{"formula": "Cu2InSb", "sg": "P4/mmm, tetragonal", "xc": "PET-OMat-S (machine-learned potential)", "elastic constant C11 [GPa]": 69.69, "elastic constant C12 [GPa]": 67.19, "elastic constant C13 [GPa]": 64.60, "elastic constant C33 [GPa]": 84.48, "elastic constant C44 [GPa]": -6.91}
{"formula": "ordered Hf0.5Zr0.5O2", "sg": "R-3m, rhombohedral", "xc": "DFT (PBEsol)", "formation energy [eV per atom]": -3.52}
{"formula": "Tl2MoO6", "sg": "P-31m, trigonal", "xc": "DFT (PBEsol)", "atomic volume [A^3/atom]": 12.8}
{"formula": "sodium bisulfide (NaSH)", "sg": "P21/m, monoclinic", "xc": "DFT-LDA", "remark": "doubtful: it relaxed to a cell whose proportions differ from the given one's by over 8%", "energy difference ΔE with respect to the Pbcm phase [meV atom⁻¹]": 2.89}
{"formula": "BTiN2Cl", "sg": "I-4m2, tetragonal", "xc": "PET-MAD-S 1.6 (machine-learned potential)", "atomic volume [A^3/atom]": 12.1}
{"formula": "AuAlSSe", "sg": "P3m1, trigonal", "xc": "PBE+D3(BJ)", "formation energy [eV per atom]": -0.37}
{"formula": "ScInN2", "sg": "R-3m", "xc": "DFT-LDA", "directionally averaged hole effective mass (harmonic mean) [m_0]": 0.406}
{"formula": "pyrochlore lanthanum dititanate", "case": "+0.5% uniaxial strain along [110]", "xc": "DFT (PBEsol)", "atomic volume [A^3/atom]": 12.6, "expt.": "unstrained La2Ti2O7 (P21): volume = 12.65 Å³/atom (diffraction)"}
{"formula": "Cu3Au-type PdCu3", "case": "+1% biaxial strain in the (111) plane", "xc": "DFT (PBEsol)", "atomic volume [A^3/atom]": 12.3, "expt.": "unstrained PdCu3 (Pm-3m): volume = 12.56 Å³/atom (diffraction)"}
{"formula": "selenium (Se)", "sg": "P3121, trigonal", "case": "+1% biaxial strain in the (0001) plane", "xc": "HSE06 hybrid DFT", "theoretical smallest direct gap [eV]": 1.310, "expt.": "unstrained Se (P3221): smallest direct gap = 1.95 eV (at an unstated temperature)"}
{"formula": "monoclinic Nb6C5", "sg": "C2/m, monoclinic", "case": "+1.5% biaxial strain in the (010) plane", "xc": "DFT (PBEsol)", "average DOS within approximately ±0.4 eV of the Fermi level [states/eV per atom]": 0.347, "ΔE vs. the undeformed cell [meV atom⁻¹]": 8.331, "mean biaxial stress (tension positive) [GPa]": 7.524}
{"formula": "GdCr2Cu4Ge6", "sg": "Cmm2, orthorhombic", "xc": "PBE+U", "cell length a [Å]": 5.168, "b [Å]": 9.201, "cell length c [Å]": 8.311}
{"formula": "SnGe2O6", "sg": "C222", "case": "at 5 GPa", "xc": "DFT (PBE)", "remark": "doubtful", "directionally averaged hole effective mass (harmonic mean) [m_0]": 3.244}
{"formula": "YAgSeTe", "sg": "R3m, rhombohedral", "xc": "RPBE", "electron effective mass m* [m_0]": 0.73}
{"formula": "TaNb2Ru9", "sg": "P-3m1, trigonal", "case": "-1.6% biaxial strain in the (10-10) plane", "xc": "PET-OMat-S (machine-learned potential)", "ΔE vs. the undeformed cell [meV atom⁻¹]": 11.16, "mean biaxial stress (tension positive) [GPa]": -7.851}
{"formula": "ordered Sn0.25Ge0.5Si0.25O2", "sg": "C2, monoclinic", "xc": "PET-OMat-S (machine-learned potential)", "lowest q = 0 optical phonon frequency ν_opt (minus sign if imaginary) [cm⁻¹]": 75.00}